formula & space group & case & method & remark & result & expt. \\
\hline
C$_{4}$NbTi$_{3}$ & P$\bar{4}$3m & +2% [110] uniaxial strain & GFN1-xTB (tight binding) & - & average volume per atom 12.0 Å³/atom & - \\
4H-carborundum & P6$_{3}$mc & initial structure: P63mc, variant 1 & GW (G₀W₀@PBE) & - & computed E$_{g}$ (direct) 4.314 eV & SiC (cubic, F-43m): smallest direct gap = 6.0 eV (300 K) \\
In$_{3}$P$_{2}$Sb & P3m1 & - & PET-OMAD-S (machine-learned potential) & without LO-TO splitting & highest-frequency Γ mode without LO–TO splitting 310 cm^-1 & In3P2Sb (alloy, F-43m): highest zone-centre phonon = 295 cm⁻¹ (film, room-temperature Raman scattering) \\
Bi$_{2}$Sb$_{2}$Se$_{3}$Te$_{3}$ & Cm & under 1.5 GPa & vdW-DF-C09 & - & average volume per atom 29.6 Å³/atom & - \\
Cu (copper) & Fm$\bar{3}$m & - & GGA-PBE & - & density of states within about 0.2 eV of the Fermi energy 0.298 states/eV per atom; mean carrier speed at the Fermi energy 10.90 10⁵ m/s & - \\
O$_{6}$ScSn$_{2}$Ta & Fm$\bar{3}$m & - & r²SCAN & - & CBM effective mass 0.27 m0 & - \\
ZnSe (zinc monoselenide) & P6$_{2}$22 & - & PBE+D3(BJ) & without LO-TO splitting & highest-frequency Γ mode without LO–TO splitting 240 cm^-1 & ZnSe (zinc blende, F-43m): highest zone-centre phonon = 205 cm⁻¹ (powder, 300 K, Raman scattering) \\
Al$_{4}$GaN$_{6}$Y & P3m1 & - & DFT-LDA & - & directional harmonic mean hole mass ⟨1/m$_{h}$*⟩⁻¹ 0.830 m0 & - \\
LaNaNi$_{4}$Si$_{2}$ & P$\bar{6}$m2 & - & GGA-PBEsol & - & ΔH$_{f}$ -0.43 eV per atom & - \\
Cu$_{3}$NPd & Pm$\bar{3}$m & +1.5% (110) biaxial strain & GGA-PBE & - & density of states within about 0.2 eV of the Fermi energy 0.113 states/eV per atom; ΔE vs. the undeformed cell 3.626 meV per atom; mean in-plane normal stress in the tension-positive convention 3.362 GPa & - \\
Al$_{2}$CS & P3m1 & -1.6% (11$\bar{2}$0) biaxial strain & PBEsol+D3 & doubtful: the k-points may have missed a band edge, or a crossing of bands & CBM effective mass 0.36 m0 & - \\
Fe$_{2}$NiPt & P4/mmm & - & GGA-PBEsol & - & ΔH$_{f}$ -0.15 eV per atom & - \\
EuTe (europium monotelluride) & Fm$\bar{3}$m & - & r²SCAN+rVV10 & doubtful & density of states within about 0.2 eV of the Fermi energy 0.436 states/eV per atom; spin polarization around the Fermi energy 90.54 % & - \\
N$_{3}$TiZr$_{2}$ & P$\bar{3}$m1 & -1% (0001) biaxial strain & GGA-PBEsol & - & density of states within about 0.2 eV of the Fermi energy 0.338 states/eV per atom; ΔE vs. the undeformed cell 3.154 meV per atom; mean in-plane normal stress in the tension-positive convention -4.627 GPa & - \\
MgGeN$_{2}$ (magnesium germanium nitride) & R3m & +0.75% (0001) biaxial strain & GGA-PBEsol & - & ε$_{⊥}$ (normal to the (0001) plane) -0.302 % & - \\
CdZn4STe4 & Imm2 & - & mBJ & - & computed band gap 2.10 eV & - \\
Nb & Im-3m & - & GFN1-xTB (tight binding) & - & compression modulus 100 GPa & bulk modulus = 170.2 GPa (bcc) \\
Mo$_{2}$S$_{5}$SeTa & - & free-standing 2D crystal & SCAN & - & density of states within about 0.2 eV of the Fermi energy 0.296 states/eV per atom & - \\
hexagonal tripotassium antimonide & - & - & GW (G₀W₀@PBE) & - & computed band gap 0.78 eV & band gap = 1.1 eV (α) \\
TaTiW$_{2}$ & Cmm2 & - & EAM (force field) & without LO-TO splitting & highest-frequency Γ mode without LO–TO splitting 254 cm^-1 & - \\
zinc-blende aluminium arsenide & - & +1.6% (110) biaxial strain, out-of-plane dimension fixed & GGA-PBEsol & - & directional harmonic mean hole mass ⟨1/m$_{h}$*⟩⁻¹ 0.217 m0 & - \\
GeMo$_{2}$Si$_{3}$ & Amm2 & - & SevenNet-0 (machine-learned potential) & without LO-TO splitting & highest-frequency Γ mode without LO–TO splitting 339 cm^-1 & - \\
AlCoCu & P3m1 & - & GGA-PBEsol & - & intraband plasma frequency ω$_{p}$ (E ∥ ab) 4.634 eV; intraband plasma energy for polarisation parallel to the c axis 5.255 eV; direction-averaged resistivity scaling figure of merit (ρ$_{0λ}$) 9.340 10⁻¹⁶ Ω m²; (ρλ)_ab 8.618 10⁻¹⁶ Ω m²; ρ$_{0}$ × λ (∥ c) 11.22 10⁻¹⁶ Ω m²; ν (Hill average) 0.325 & - \\
wurtzite CuCl & P63mc & +2% uniaxial strain along [1-100] & PBE+D3(BJ) & without LO-TO splitting & highest-frequency Γ mode without LO–TO splitting 269 cm^-1 & unstrained CuCl (F-43m): highest zone-centre phonon = 166 cm⁻¹ (4.2 K, inelastic neutron scattering) \\